Simulation summary

Task: estimate the LDA result for Pb2Sn2S3Se (space group R-3m).
Answer: lowest zone-center optical phonon frequency (negative if imaginary) 30.08 cm-1

Task: estimate the r²SCAN result for V3GaC2 (space group P63/mmc).
Answer: DOS within ~0.4 eV of E_F 0.512 states/eV per atom

Q: What does r²SCAN give for ZrSnO4 (space group C2/c)?
A: The mean high-frequency relative permittivity is 4.701 and the isotropically averaged refractive index n(λ → ∞) is 2.168.

Task: estimate the optB88-vdW result for SrMg2Bi2 (space group Fmmm).
Answer: volume 31.3 Å^3/atom

Task: estimate the DD-r²SCANH result for alpha-vanadium pentoxide.
Answer: calculated smallest direct gap 4.299 eV
Experiment gives it a smallest direct gap of 2.3 eV (powder, diffuse reflectance).

Q: What does HSE06 give for PtCdAg2 (space group P-6m2) (remark: doubtful: it includes the strain energy of another functional's geometry)?
A: The ΔH_f is -0.03 eV/atom.

Q: What does r²SCAN+SOC give for YRu2P2 (space group I4/mmm)?
A: The DOS within ~0.2 eV of E_F is 0.359 states/eV per atom.

Q: What does r²SCAN give for MoB (space group I41/amd) (+1.6% biaxial strain in the (100) plane, other dimensions held)?
A: The lowest zone-center optical phonon frequency (negative if imaginary) is 151.9 cm-1.